{"compound": "BaSrMo2O8", "space_group": "I-4m2", "method": "LDA+U", "elastic stiffness coefficient c44 [GPa]": 16.60, "Hill-averaged Poisson ratio": 0.382, "v_L (polycrystal) [km/s]": 4.594, "speed of sound (shear waves, polycrystal) [km/s]": 2.011, "Debye temperature from elastic constants [K]": 262.9}
{"compound": "NaGaGeSe3S", "space_group": "P1, #1", "method": "DFT (r2SCAN)", "mean nearest-neighbour (NN) distance of selenium for a coordination number of 2 [Å]": 2.390}
{"compound": "BaSr2CaSe4", "space_group": "P2/m, #10", "method": "DFT-PBEsol", "speed of sound (shear waves, polycrystal) [km/s]": 2.454, "Debye temperature from elastic constants [K]": 260.7}
{"compound": "CuPtF6", "space_group": "R-3, #148", "system": "+1% uniaxial strain along [0001]", "method": "DFT-PBEsol", "net magnetization [μB/atom]": 0.12}
{"compound": "FrLaS2", "space_group": "P63/mmc, #194", "system": "on the lattice of FrLuS2", "method": "DFT (r2SCAN)", "static dielectric constant ε_0": 11.0}
{"compound": "ScZrCu6", "space_group": "P4/mmm", "method": "hybrid DFT (HSE06)", "remark": "doubtful: it includes the strain energy of another functional's geometry", "formation energy from the elements [eV atom⁻¹]": 0.10}
{"compound": "OsIr3", "space_group": "Cmmm, #65", "method": "BEEF-vdW", "atomic volume [Å³/atom]": 14.5}
{"compound": "WZrS2Se2", "space_group": "P3m1, #156", "system": "-0.8% biaxial strain in the (0001) plane", "method": "r2SCAN+rVV10", "frequency of the lowest Γ-point optical mode (negative values denote imaginary frequencies) [cm^-1]": 21.11}
{"compound": "CaPbTe2", "space_group": "R-3m, #166", "method": "DFT (r2SCAN)", "atomic volume [Å³/atom]": 33.9}
{"compound": "InGaAl2N4", "space_group": "I-42m, #121", "system": "+1.2% biaxial strain in the (001) plane", "method": "mBEEF", "atomic volume [Å³/atom]": 11.9}
{"compound": "CsRbCd2P2", "space_group": "P4mm, #99", "system": "-0.8% biaxial strain in the (001) plane", "method": "PET-MAD-S 1.6+D3(BJ) (machine-learned potential)", "strain-induced change in total energy [meV per atom]": 0.653, "avg. in-plane stress (+ = tension) [GPa]": -0.494}
{"compound": "MgLaRhSi2", "space_group": "I-4m2, #119", "method": "DFT (r2SCAN)", "density ρ [g cm⁻³]": 5.677, "mean nearest-neighbour (NN) spacing [Å]": 2.637, "lattice parameter a [Å]": 4.168, "c [Å]": 10.85, "mean distance d_avg of the 4 nearest atoms from the Rh site [Å]": 2.566}
{"compound": "CuAl2-type Ta2Ni", "system": "+1.5% biaxial strain in the (001) plane", "method": "BEEF-vdW", "density of electronic states g(E) within roughly 0.2 eV on either side of the Fermi level [states/eV per atom]": 1.010, "strain-induced change in total energy [meV per atom]": 8.580, "avg. in-plane stress (+ = tension) [GPa]": 5.782}
{"compound": "SrLaSbS", "space_group": "R3m, #160", "system": "on the lattice of SrLaAsS", "method": "HISS+SOC", "calculated minimum direct band gap [eV]": 0.971}
{"compound": "NbAg4", "space_group": "I4/m", "system": "-2% biaxial strain in the (001) plane", "method": "PET-OMAD-S (machine-learned potential)", "frequency of the lowest Γ-point optical mode (negative values denote imaginary frequencies) [cm^-1]": 118.6}
{"compound": "Li2Be2PAs", "space_group": "P4mm, #99", "method": "DFT-PBEsol", "Debye temperature from elastic constants [K]": 525.0}
{"compound": "YBiO2Se", "space_group": "I4mm, #107", "method": "DFT (r2SCAN)", "lattice parameter a [Å]": 3.843, "c [Å]": 12.19, "density ρ [g cm⁻³]": 7.542, "mean nearest-neighbour (NN) spacing [Å]": 2.443, "mean nearest-neighbour (NN) distance of yttrium for a coordination number of 4 [Å]": 2.277}
{"compound": "Sc2SnGeO7", "space_group": "Cm", "method": "DFT (r2SCAN)", "frequency of the lowest Γ-point optical mode (negative values denote imaginary frequencies) [cm^-1]": 52.86, "mean electronic dielectric constant ε_∞": 3.635, "directionally averaged long-wavelength refractive index": 1.907}
{"compound": "Ca2CdSeO6", "space_group": "R-3, #148", "method": "CHGNet 0.3.0+D3(BJ) (machine-learned potential)", "remark": "without LO-TO splitting", "ω_max(Γ) [cm^-1]": 694}
{"compound": "SnGe5S2Te4", "space_group": "Cm, #8", "system": "+2% uniaxial strain along [100]", "method": "DFT-PBEsol", "frequency of the lowest Γ-point optical mode (negative values denote imaginary frequencies) [cm^-1]": 42.60}
{"compound": "Hf3VCN3", "space_group": "I4mm", "method": "DFT-PBEsol", "remark": "not the ground state", "frequency of the lowest Γ-point optical mode (negative values denote imaginary frequencies) [cm^-1]": 148.5}
{"compound": "Ba2CuAgO3", "space_group": "Cm, #8", "method": "r2SCAN+D4", "remark": "doubtful: it includes the strain energy of another functional's geometry", "formation energy from the elements [eV atom⁻¹]": -1.75}
{"compound": "In4N2PAs", "space_group": "Pm", "method": "hybrid DFT (HSE06)", "calculated bandgap energy [eV]": 0.00}
{"compound": "K2Li2SnTe4", "space_group": "Fmm2, #42", "system": "+2.4% biaxial strain in the (001) plane", "method": "DFT-PBEsol", "frequency of the lowest Γ-point optical mode (negative values denote imaginary frequencies) [cm^-1]": 41.70}
{"compound": "BaS2", "space_group": "Immm, #71", "method": "hybrid DFT (HSE06)", "atomic volume [Å³/atom]": 30.5, "experimental value": "BaS2 (C2/c): volume 29.04 Å³/atom (diffraction)"}
{"compound": "Ca6HfSe2S6", "space_group": "Fm-3m, #225", "method": "PET-OMat-S (machine-learned potential)", "formation energy from the elements [eV atom⁻¹]": -2.00}
{"compound": "TlNbO4", "space_group": "P2/c, #13", "method": "DFT-PBEsol", "remark": "doubtful", "directionally averaged hole effective mass (harmonic mean) [m₀]": 1.285}
{"compound": "CoGa2Al6", "space_group": "P-62m, #189", "method": "DFT-PBEsol", "frequency of the lowest Γ-point optical mode (negative values denote imaginary frequencies) [cm^-1]": 93.53}
{"compound": "Mg2Zn3SeTe4", "space_group": "R3m", "method": "PET-OMAD-S+D3(BJ) (machine-learned potential)", "bulk modulus [GPa]": 49}
{"compound": "Ru2GaP", "space_group": "P4/mmm, #123", "method": "DFT (r2SCAN)", "density of electronic states g(E) within roughly 0.2 eV on either side of the Fermi level [states/eV per atom]": 0.189, "Fermi velocity averaged over the Fermi surface [10⁵ m/s]": 8.155, "free-carrier plasma energy averaged over all directions [eV]": 6.306, "intraband plasma energy for polarisation parallel to the basal plane [eV]": 6.762, "c-axis Drude plasma frequency [eV]": 5.277, "ρ_0λ averaged over transport directions [10⁻¹⁶ Ω m²]": 12.42}
{"compound": "TiTaW6", "space_group": "Amm2", "method": "SG4", "formation energy from the elements [eV atom⁻¹]": -0.07}
{"compound": "Ga5P3As2", "space_group": "I-4m2, #119", "method": "PET-OMAD-S (machine-learned potential)", "elastic stiffness coefficient c44 [GPa]": 55.12, "Hill-averaged Poisson ratio": 0.258, "empirically estimated Vickers hardness [GPa]": 6.307, "v_L (polycrystal) [km/s]": 5.246, "speed of sound (shear waves, polycrystal) [km/s]": 2.996, "Debye temperature from elastic constants [K]": 358.7}